Simulation summary

We ran r²SCAN+D4 on Ag2CeN2 (P-3m1) and found that its volume is 14.9 Å³/atom.

When rhombohedral Ni1 O6 V1 Y2 (#148) is calculated with r2SCAN meta-GGA (remark: doubtful), the volume is 11.0 Å³/atom.

We ran r2SCAN meta-GGA on hexagonal C2 Ga1 Ge1 Hf4 (#187) and found that its volume is 16.0 Å³/atom.

When Sc3As2Se (P63/mmc) (-3% uniaxial strain along [0001]) is calculated with r2SCAN meta-GGA, the volume is 20.4 Å³/atom.

When triclinic Cd2 Mg2 S5 Zn1 (#1) is calculated with r2SCAN meta-GGA, the volume is 23.0 Å³/atom.

We ran MACE-MPA-0 (machine-learned potential) on Mn5Ge (P-62m) and found that its volume is 11.3 Å³/atom.

We ran GGA-PBEsol on monoclinic Ru2 Sc3 Zn4 (#12) and found that its volume is 16.3 Å³/atom.

We ran MACE-MPA-0 (machine-learned potential) on monoclinic Nb2 Se1 (#12) and found that its volume is 18.8 Å³/atom. In the lab, it shows a volume of 18.51 Å³/atom (diffraction).

When 1T-NbS$_{2}$ is calculated with optPBE-vdW, the volume is 20.1 Å³/atom.

We ran rev-vdW-DF2 on monoclinic Mo3 Se5 Te3 Ti1 (#8) (biaxially strained by +2.25% in the (100) plane) and found that its volume is 23.3 Å³/atom.

We ran MS2 on cubic perovskite BaZrO$_{3}$ and found that its volume is 14.8 Å³/atom. In the lab, it shows a volume of 14.73 Å³/atom (diffraction).

When trigonal Mo4 Ni3 Ru3 (#156) is calculated with MACE-MPA-0 (machine-learned potential), the volume is 14.0 Å³/atom.

We ran GGA-PBEsol on orthorhombic Cu2 Ni2 Rh1 Ta1 (#44) and found that its volume is 12.1 Å³/atom.

We ran r2SCAN meta-GGA on cubic Cd3 V1 (#221) (remark: not the ground state) and found that its volume is 19.7 Å³/atom.

We ran rMS-RPBEl on Au5In (R32) and found that its volume is 17.7 Å³/atom.

We ran GGA-PBEsol on monoclinic Mg2 Ti5 (#12) and found that its volume is 17.6 Å³/atom.

We ran GGA-PBEsol on rhombohedral Cu1 F6 La1 (#166) and found that its volume is 11.8 Å³/atom.

When orthorhombic Nb1 O2 (#61) is calculated with PET-OMAD-S (machine-learned potential), the volume is 11.6 Å³/atom. As measured, Nb1 O2 (I41/a) has a volume of 11.69 Å³/atom (diffraction).

We ran GGA-PBEsol on orthorhombic Cr1 Mo5 Ta6 (#71) (biaxially strained by -1.5% in the (010) plane) and found that its volume is 15.7 Å³/atom.

When hexagonal Ca1 Rh5 (#191) is calculated with PET-OMat-S (machine-learned potential), the volume is 17.2 Å³/atom.

We ran r2SCAN meta-GGA on rhombohedral Cl3 Na1 (#166) (uniaxial [1-100] strain of +0.5%) (remark: doubtful: the cells may differ in a second way, such as a distortion that only some of them made, so their differences needn't come from the stated change) and found that its volume is 28.5 Å³/atom.

When tetragonal Fe1 Hf3 (#123) is calculated with MS0, the volume is 18.4 Å³/atom.

We ran r2SCAN meta-GGA on Cd5MgSe4Te2 (P3m1) and found that its volume is 30.5 Å³/atom.

When cubic C1 In2 La6 (#225) (P = 6 GPa) is calculated with r2SCAN meta-GGA, the volume is 27.0 Å³/atom.

When monoclinic O2 Si1 (#14) (biaxially strained by -1% in the (001) plane) is calculated with GGA-PBEsol, the volume is 16.0 Å³/atom. As measured, unstrained O2 Si1 (P3121) has a volume of 12.58 Å³/atom (diffraction).

When tetragonal Al3 Zr5 (#140) (uniaxial [001] strain of -0.75%) is calculated with EAM (force field), the volume is 21.5 Å³/atom.

We ran GGA-PBEsol on orthorhombic Bi1 Cu4 In3 (#25) and found that its volume is 18.8 Å³/atom.

We ran GGA-PBEsol on monoclinic Si (#12) and found that its volume is 20.8 Å³/atom. In the lab, Si (Fd-3m) shows a volume of 20.02 Å³/atom (300 K, diffraction).

When monoclinic Mg1 Zn2 (#15) (biaxially strained by +1% in the (001) plane) is calculated with GGA-PBEsol, the volume is 16.2 Å³/atom. When unstrained Mg1 Zn2 (P63/mmc) is measured, the volume is 16.23 Å³/atom (diffraction).

When tetragonal B2 O4 Zn1 (#87) is calculated with GGA-PBEsol, the volume is 9.7 Å³/atom.

We ran DFT-LDA on hexagonal Pd1 S1 (#194) and found that its volume is 15.4 Å³/atom. In experiments on Pd1 S1 (P42/m), the volume is 17.08 Å³/atom (diffraction).

When tetragonal Br1 Cl14 Sb3 (#87) is calculated with MACE-MPA-0+D3(BJ) (machine-learned potential), the volume is 29.7 Å³/atom.